Calculations on ordered Na0.5Cs0.5Cl0.5I0.5 (space group P4/mmm) with HSE06 hybrid DFT yield a theoretical band gap of 4.47 eV.

With r2SCAN meta-GGA, we obtain for Pt7IrGe2Si6 (space group Pm) a theoretical band gap of 0.00 eV.

Calculations on oldhamite (CaS) with DFT-LDA yield a theoretical band gap of 2.08 eV. As measured, it has a band gap of 4.43 eV (roughly, an indirect gap between Γ and X, at an unstated temperature).

With DFT (PBEsol), we obtain for La4Y2O9 (space group C2/m) (-0.75% biaxial strain in the (001) plane) a theoretical band gap of 3.71 eV.

Calculations on ordered Al0.5Ga0.5As0.5P0.5 (space group Pmm2) (-2.4% equibiaxial strain in (010)) with DFT (PBE) yield a theoretical band gap of 1.13 eV.

With HSE06@PBE, we obtain for ordered CsSnBr1.5I1.5 (space group Pmmm) (+1.5% equibiaxial strain in (001)) a theoretical band gap of 1.08 eV. In experiments on unstrained CsSnBr1.5I1.5 (alloy, Pm-3m), the band gap is 1.56 eV (diffuse reflectance).

Calculations on ordered WS0.75Se1.25 (space group Cm) with HSE06@PBE yield a theoretical band gap of 1.24 eV.

With SCAN, we obtain for Hf2SiRuN4 (space group Pmmm) a theoretical band gap of 0.00 eV.

With HSE03, we obtain for AlB5N6 (space group P-62m) a theoretical band gap of 4.86 eV.

Calculations on Ba3O2Se (space group I4/mmm) (fixed Ba3O2S cell) with HSE06@PBE yield a theoretical band gap of 2.46 eV.

With HSE06 hybrid DFT, we obtain for a nanosheet of TiSSe (fixed HfSSe cell) a theoretical band gap of 0.93 eV.

With HSE06 hybrid DFT, we obtain for GeSiO3 (space group R-3) a theoretical band gap of 3.82 eV.

Calculations on ordered Ge0.25Si0.75O2 (space group C2/m) (+1% equibiaxial strain in (001)) with PBE0 yield a theoretical band gap of 6.53 eV.

Calculations on Sn2Co (space group I4/mcm) (+1.5% equibiaxial strain in (001)) with DFT-LDA yield a theoretical band gap of 0.00 eV.

Calculations on PbCdLa2 (space group Amm2) with RPBE yield a theoretical band gap of 0.00 eV.

With DFT (PBEsol), we obtain for tetragonal TiCaO3 (space group I4/mcm) (-1% [110] uniaxial strain) a theoretical band gap of 2.31 eV. In the lab, unstrained TiCaO3 (orthorhombic perovskite, Pnma) shows a band gap of 3.62 eV (powder, 300 K, UV-vis diffuse reflectance).